Computed values

1. Ga<sub>2</sub>InAl<sub>5</sub>Sb<sub>2</sub>As<sub>6</sub> (Pm): PET-MAD-S 1.6 (machine-learned potential) energy of formation -0.44 eV per atom
2. Sn2GeGa5 (P3m1): r2SCAN meta-GGA density 5.695 g/cm³, mean distance to the nearest neighbour 2.614 Å, lattice constant a 4.118 Å, lattice constant c 13.08 Å
3. double perovskite AlSr<sub>2</sub>SbO<sub>6</sub>: GGA-PBE lattice constant a 7.859 Å, density 5.746 g/cm³, mean distance to the nearest neighbour 2.109 Å, shortest distance from O to its first shell of neighbours 1.933 Å, longest distance from O to its first shell of neighbours 1.996 Å
4. In<sub>3</sub>AlPAs<sub>3</sub> (Amm2): GGA-PBE calculated smallest direct gap 0.184 eV
5. TaPb<sub>2</sub>LaO<sub>6</sub> (Pmm2): GGA-PBE density 7.597 g/cm³, mean distance to the nearest neighbour 2.099 Å, lattice constant a 3.994 Å, lattice constant b 8.081 Å, lattice constant c 5.623 Å, mean distance from the La site to its 6 nearest neighbours 2.514 Å
6. LuLaO<sub>3</sub> (P-3m1): GGA-PBE calculated band gap 3.10 eV [measured: LuLaO3 (perovskite, Pnma): optical gap 5.6 eV]
7. Ge<sub>2</sub>N<sub>2</sub>O (Imm2), [010] axis strained uniaxially by -1.5%: GGA-PBE longest distance from Ge to its first shell of neighbours 1.864 Å, mean transverse strain 0.273 %
8. Mo<sub>3</sub>WNb (Fmm2), -1% (001) biaxial strain: revPBE (remark: doubtful) energy relative to the unstrained cell 4.152 meV/atom
9. SnAl<sub>2</sub>BaO<sub>6</sub> (R32), pressure: 3 GPa: GGA-PBEsol (remark: doubtful: the gap is so narrow that the bands may be inverted) mean electron mass 0.17 electron masses
10. AlCuRuW (Pmmm), pressure: 2.5 GPa: GGA-PBE volume 14.1 Å³ per atom
11. Sn2GeSi2 (R3m): MACE-MPA-0 (machine-learned potential) elastic constant C44 18.48 GPa
12. WTe2, sheet, -1.5% uniaxial strain along a shortest lattice vector: WC hole mass (harmonic mean over directions) 0.438 m_e
13. SiO<sub>2</sub> (P6<sub>5</sub>22): GGA-PBE calculated smallest direct gap 5.760 eV [measured: SiO2 (P42/mnm): optical gap 8.75 eV (single crystal, 290 K, optical absorption threshold)]
14. TiSiO4 (Cmmm): GGA-PBE lattice constant a 6.294 Å, lattice constant b 6.360 Å, lattice constant c 2.802 Å, density 4.143 g/cm³, mean distance to the nearest neighbour 1.840 Å, shortest distance from Ti to its first shell of neighbours 1.924 Å
15. orthorhombic H₂HgSnO₄ (Pmc2₁), under biaxial strain of +2% in the (001) plane: r2SCAN meta-GGA lattice constant a 3.337 Å, lattice constant b 5.013 Å, lattice constant c 10.82 Å, density 7.071 g/cm³, mean distance to the nearest neighbour 1.450 Å, shortest distance from Hg to its first shell of neighbours 2.282 Å
16. Bi2Sb4SeTe8 (Cm), +4.5% biaxial strain in the (100) plane: r2SCAN+D3(BJ) lattice constant a 21.88 Å, lattice constant b 4.485 Å, lattice constant c 11.94 Å, density 6.494 g/cm³, mean distance to the nearest neighbour 2.998 Å, shortest distance from Sb to its first shell of neighbours 2.718 Å
17. Sn<sub>3</sub>TiSe<sub>8</sub> (P2/m): PBE+D3(BJ) calculated band gap 0.00 eV
18. In<sub>2</sub>STe<sub>2</sub>, nanosheet: GGA-PBEsol density of states within about 0.2 eV of the Fermi level 0.305 states/eV per atom
19. rocksalt HfC: GGA-PBE density of states within about 0.2 eV of the Fermi level 0.140 states/eV per atom, shear modulus (Hill average) 183.2 GPa, Young's modulus (Hill average) 438.4 GPa, elastic constant C11 514.3 GPa, elastic constant C12 103.7 GPa, elastic constant C44 169.8 GPa [measured: shear modulus 179 GPa (rock salt), Young's modulus 400 GPa (293 K), C11 500 GPa (B1 NaCl, 298 K), C12 114 GPa (B1 NaCl, 298 K), C44 180 GPa (B1 NaCl, 298 K)]
20. CuZn (R-3m), +0.75% biaxial strain in the (0001) plane: PW91 density of states within about 0.2 eV of the Fermi level 0.270 states/eV per atom
21. Mn2FeCo (Pmm2): DFT-LDA (remark: doubtful) density of states within about 0.2 eV of the Fermi level 1.163 states/eV per atom, mean Fermi velocity 2.729 10⁵ m/s
22. ZnBaOSe (Pm), -3% (001) biaxial strain: HSE03 calculated smallest direct gap 1.498 eV
23. WSeTe (P-6m2): DFT-LDA energy of formation -0.32 eV per atom
24. NiPdFeMn (P3m1): GGA-PBEsol calculated band gap 0.00 eV